Simulation summary

We ran B3LYP on ZrGeTe4 (No. 36) (remark: it relaxed far from the starting structure) and found that its calculated VBM–CBM gap is 1.8 eV. Experimentally, it has a band gap of 0.5 eV (photoresponse onset).